Simulation summary

Crystal & Symmetry & Case & Theory & Remark & Result & measured \\
\hline
(110) Nb2RuTe4 surface & No. 12 & 10.6 Å thick layer & r²SCAN+SOC & - & DOS near EF (about ±0.2 eV) 0.301 states/eV per atom & - \\
CrAuSe4 & P2/m & neutral Au-on-Se antisite (next to 2 Cr and 1 Se), 24-atom cell, from the pure elements & BEEF-vdW & doubtful: it includes the strain energy of another functional's geometry & formation energy E_f 1.06 eV & - \\
Sr2PbGe2 & Cmmm & - & r2SCAN & - & cell length a 4.040 angstrom; b 15.39 angstrom; length of lattice vector c 4.668 angstrom; density ρ 6.038 g/cc; average nearest-neighbor distance 2.934 angstrom; shortest interatomic contact 2.508 angstrom & a = 4.024, b = 15.423, c = 4.633 Å (single crystal, single-crystal XRD, on the paper's own axes) \\
La3Sc2Ge3 & No. 193 & N_i[0] center, 32-atom supercell, elemental reference states & r2SCAN & - & formation energy E_f -3.23 eV & - \\
Cu3Sn & No. 194 & Ru_Cu center, 1 in every 18 substituted & HSE06 & doubtful & energy of substitution 0.45 eV & - \\
Ba2CuF6 & No. 64 & - & PBEsol+DMFT & - & max. long-lived d moment (PM state) 0.951 μB; largest instantaneous d-shell moment m_inst 0.979 μB & - \\
(110) Sc3CP surface & No. 63 & 13.3 Å thick layer & HSE06 & - & E_vac − EF 3.53 eV & - \\
Hf4Zr2GaSb2 & No. 38 & - & HISS & - & DOS near EF (about ±0.4 eV) 0.277 states/eV per atom; alloy formation enthalpy from the P-62m parent compounds Hf6GaSb2 and Zr6GaSb2 -29.66 meV atom⁻¹ & - \\
WRh3 & No. 194 & Cd_Rh center, 1 in every 18 substituted & r2SCAN & - & energy of substitution 1.65 eV & - \\
RbHgSbSe3 & No. 14 & Al_Hg center, 1 in every 4 substituted & BLYP & - & calculated HOMO-LUMO gap 0.000 eV & - \\
Sr2MgIr3Sb4 & P-4m2 & neutral Sb-on-Ir antisite (4-fold site), 30-atom cell, from the pure elements & PBEsol & - & formation energy E_f -0.05 eV & - \\
(100) Ca3Cu2Al7 surface & No. 12 & 9.0 Å thick layer & PBEsol & - & E_vac − EF 3.59 eV & - \\
TiNbCoSi2 & No. 12 & - & r2SCAN & - & DOS near EF (about ±0.4 eV) 0.576 states/eV per atom & - \\
Ba2SrCa & F-43m & (110) surface, 9.9 Å film & HSE06 & - & calculated E_gap 0.00 eV & - \\
Sr3Au2Sn2Pb2 & No. 8 & - & MACE-MPA-0 (machine-learned potential) & - & arithmetic mean of the Voigt and Reuss shear moduli 15.04 GPa; Hill Young's modulus EH 39.38 GPa; frequency of the highest optical mode at Γ in the computed cell 140.5 cm-1; alloy formation enthalpy from the C2/m parent compounds Sr3Au2Sn4 and Sr3Au2Pb4 0.722 meV atom⁻¹; Poisson's ratio νH in the Hill approximation 0.309; longitudinal acoustic velocity (polycrystalline average) 2.618 km s⁻¹ & - \\
ordered TaWS0.5Se3.5 & No. 6 & Cu_i[0] center, 24-atom supercell, elemental reference states & r²SCAN+rVV10+SOC & doubtful: it includes the strain energy of another functional's geometry & formation energy E_f -0.13 eV & - \\
(100) SrGaN surface & No. 129 & 7.5 Å thick layer & r2SCAN & - & average nearest-neighbor distance 2.034 angstrom; slab thickness d between the centres of the outermost atoms 5.914 angstrom; shortest interatomic contact 1.795 angstrom & - \\
CuGa2Te4 & No. 111 & Ga_Cu[0] center, simulation box of 28 atoms & LDA & - & DOS near EF (about ±0.4 eV) 0.344 states/eV per atom & - \\
RhCuAl2 & Fm-3m & Pb substituting for Al, 1 in 16 & MACE-MPA-0 (machine-learned potential) & - & energy of substitution 2.89 eV & - \\
MnI2O6 & No. 4 & N_O center (site 6 of 6), x_N = 4.17% & HSE06 & not the ground state; doubtful & calculated maximum gap around the Fermi energy 1.791 eV & - \\
(100) SrLaCo surface & No. 63 & 3.9 Å thick layer & HSE06 & doubtful: a label or description may not fit the structure that was computed & DOS near EF (about ±0.2 eV) 0.906 states/eV per atom & - \\
CaLa5S8 & No. 82 & V_S[0] center (site 1 of 2), simulation box of 28 atoms & r²SCAN+SOC & - & DOS near EF (about ±0.4 eV) 0.527 states/eV per atom & - \\
Sn4GeSiC2 & Pm & - & HSE06 & doubtful: it includes the strain energy of another functional's geometry & E_f 0.67 eV/atom & - \\
(010) LaCuO3 surface & No. 40 & 6.3 Å thick layer & HSE06 & - & CBM depth below vacuum 3.58 eV & - \\
(101) Tb2BiO2 surface & No. 139 & 3.7 Å thick layer & r2SCAN & doubtful & E_vac − EF 3.58 eV & - \\
Sc3IrO & Cmcm & neutral Ir-on-Sc antisite (15-fold site), 30-atom cell & HSE06 & - & DOS near EF (about ±0.4 eV) 0.483 states/eV per atom & - \\
Hf4BN2 & Cmcm & P substituting for N, 1 in 12 & BEEF-vdW & doubtful: it includes the strain energy of another functional's geometry & energy of substitution 2.40 eV & - \\
Bi3SbS2Te4 & No. 6 & - & HSE06+D3 & - & calculated smallest direct gap 0.817 eV & - \\
(10-11) Sr4In2Ga surface & No. 166 & 9.5 Å thick layer & PBEsol & - & DOS near EF (about ±0.2 eV) 1.180 states/eV per atom & - \\
(10-10) Hf6Sn2Ge surface & No. 189 & 6.5 Å thick layer & HSE06 & - & DOS near EF (about ±0.2 eV) 0.817 states/eV per atom & - \\
MgCu2SiS4 & Pmn21 & - & r2SCAN & - & cell length a 7.542 angstrom; b 6.406 angstrom; length of lattice vector c 6.170 angstrom & a = 7.563, b = 6.448, c = 6.179 Å (single crystal, single-crystal X-ray diffraction, on the paper's own axes) \\
Ti2SiMoC4 & No. 156 & Ti_Mo[0] center (site 2 of 2), 48-atom supercell, elemental reference states & PBEsol & - & formation energy E_f -1.30 eV & - \\